{"formula": "CsPN2", "sg": "Fd-3m", "xc": "PBEsol", "formation energy [eV/atom]": -0.54}
{"formula": "Bi6Ga5In", "sg": "P3m1", "case": "ε_biax = -3% in the (0001) plane", "xc": "LAK", "calculated band gap [eV]": 0.00}
{"formula": "ordered ZrTa0.5Nb0.5Ge", "sg": "Immm", "case": "ε_biax = +1.5% in the (001) plane", "xc": "PET-OMat-S (machine-learned potential)", "volume [Å³/atom]": 19.2}
{"formula": "ScRhNiZn", "sg": "F-43m", "xc": "HISS", "density of states within about 0.2 eV of the Fermi level [states/eV per atom]": 0.378, "mean Fermi velocity [10⁵ m/s]": 4.076}
{"formula": "VAu", "sg": "Pmma", "case": "on the lattice of VPt", "xc": "r2SCAN", "lowest optical phonon at the zone centre (negative if imaginary) [cm⁻¹]": 88.74}
{"formula": "GaZnZrCa", "sg": "F-43m", "xc": "LDA", "density of states within about 0.2 eV of the Fermi level [states/eV per atom]": 0.765, "mean Fermi velocity [10⁵ m/s]": 3.278}
{"formula": "InY5N6", "sg": "P2/m", "xc": "DD-RSH-CAM", "calculated band gap [eV]": 1.76}
{"formula": "Sc2Co3Ir3B4", "sg": "Cmmm", "xc": "LAK", "remark": "doubtful: it includes the strain energy of another functional's geometry", "energy of mixing from ScIr3B2 and ScCo3B2 in the P6/mmm structure [meV/atom]": -20.22}
{"formula": "Cs3H2F", "sg": "P-3m1", "xc": "TASK", "calculated band gap [eV]": 5.15}
{"formula": "Mg2SrN2", "sg": "P-3m1", "case": "ε_[1-100] = -1.5%, uniaxial", "xc": "r2SCAN", "lattice constant a [Å]": 3.573, "lattice constant c [Å]": 6.368, "density [g/cm³]": 3.839, "mean distance to the nearest neighbour [Å]": 2.253, "shortest distance from N to its first shell of neighbours [Å]": 2.137, "longest distance from N to its first shell of neighbours [Å]": 2.225, "measured": "unstrained Mg2SrN2 (P-3m1): a = 3.622, c = 6.359 Å"}
{"formula": "potassium aurate(III) (KAuO2)", "sg": "C2/m", "xc": "PBEsol", "remark": "doubtful: two programs disagree under PBEsol", "formation energy [eV/atom]": -0.86}
{"formula": "Pt7Sc", "sg": "Fm-3m", "xc": "MACE-MPA-0 (machine-learned potential)", "bulk modulus [GPa]": 215}
{"formula": "Y2Rh", "sg": "Fm-3m", "xc": "r2SCAN", "remark": "doubtful: this method may have relaxed the cell to another structure than the given one", "lowest optical phonon at the zone centre (negative if imaginary) [cm⁻¹]": 111.0}
{"formula": "Cd4BeSe2Te3", "sg": "Cm", "xc": "vdW-DF3-opt1", "calculated smallest direct gap [eV]": 0.516}
{"formula": "InV3", "sg": "Pm-3n", "case": "with the lattice vectors of Ta3In", "xc": "r2SCAN", "magnetic moment [μB/atom]": 0.75}
{"formula": "InGa", "sg": "P-6m2", "xc": "TPSS", "volume [Å³/atom]": 22.6}
{"formula": "silicon(IV) oxide (SiO2)", "sg": "I-42d", "case": "ε_[110] = +1%, uniaxial", "xc": "r2SCAN", "volume [Å³/atom]": 15.1, "measured": "unstrained SiO2 (P3221): volume = 12.58 Å³/atom (298 K, diffraction)"}
{"formula": "Al2PBi", "sg": "I-42d", "xc": "r2SCAN", "shear modulus (Hill average) [GPa]": 37.73, "Young's modulus (Hill average) [GPa]": 94.79, "elastic constant C11 [GPa]": 99.75, "elastic constant C12 [GPa]": 45.96, "elastic constant C13 [GPa]": 48.46}
{"formula": "ordered Mg0.25Cd0.75Te", "sg": "R3m", "xc": "r2SCAN", "lattice constant a [Å]": 4.624, "lattice constant c [Å]": 45.21, "density [g/cm³]": 5.188, "mean distance to the nearest neighbour [Å]": 2.824}
{"formula": "antifluorite dimagnesium silicide", "case": "ε_[001] = +1.2%, uniaxial", "xc": "r2SCAN", "remark": "without LO-TO splitting", "highest zone-center phonon [cm-1]": 280, "measured": "unstrained Mg2Si (Fm-3m): highest zone-centre phonon = 267 cm⁻¹ (at 300 K)"}
{"formula": "Zn4Sc3Si2", "sg": "P-62m", "xc": "LDA", "density of states within about 0.2 eV of the Fermi level [states/eV per atom]": 0.345}
{"formula": "Ga3Os", "sg": "P42/mnm", "xc": "PET-OMat-S (machine-learned potential)", "volume [Å³/atom]": 18.5}
{"formula": "CuK4CsO2Se", "sg": "P4/mmm", "case": "ε = +1.5% along [001], all other strain components zero", "xc": "HSE06", "calculated band gap [eV]": 2.52}
{"formula": "Al3Cu2La", "sg": "P6/mmm", "xc": "LDA", "volume [Å³/atom]": 16.9}